With SevenNet-0 (machine-learned potential), we obtain for a neutral Nb vacancy (site 2 of 2) in Nb2WMoS8 (space group Pmm2) (24-atom cell, from the pure elements) (remark: doubtful: it includes the strain energy of another functional's geometry) a formation enthalpy of 4.58 eV.

With GGA-PBE, we obtain for bcc elemental iron (space group #229) a net spin moment of 2.16 μB per atom. Measurements on it find a saturation moment per atom of 2.22 μB (magnetization).

Calculations on AlGa2AsSb2 (space group #44) with PET-OMat-S+D3(BJ) (machine-learned potential) yield a heat of formation of -0.15 eV/atom.

With r2SCAN+D3(BJ), we obtain for ordered Hf0.75Zr0.25Te0.75S0.5Se0.75 (space group #8) a crystallographic density Dx of 6.736 g/cm^3, a mean distance to the closest neighbouring atom of 2.656 angstrom, a cell length a of 26.34 angstrom, a lattice parameter b of 3.807 angstrom, a c lattice constant of 6.572 angstrom and a β (conventional cell) of 101.3 °.

With GGA-PBEsol, we obtain for ordered K0.75Rb0.25H (space group #221) a volume of 23.1 Å³ per atom.

Calculations on the (11-20) facet of CuAl (space group #166) (thickness t = 5.5 Å) with GGA-PBEsol yield a specific surface energy of 1.35 J m-2.

With PBE+D3, we obtain for the (100) facet of BiSr2 (space group #139) (thickness t = 10.1 Å) (remark: doubtful: it includes the strain energy of another functional's geometry) a specific surface energy of 0.58 J m-2.

Calculations on Al4ZrBaSi3Ge (space group #6) with GGA-PBE yield a mixing enthalpy with respect to P2/m BaZrAl4Ge4 and P2/m BaZrAl4Si4 of 2.838 meV/atom.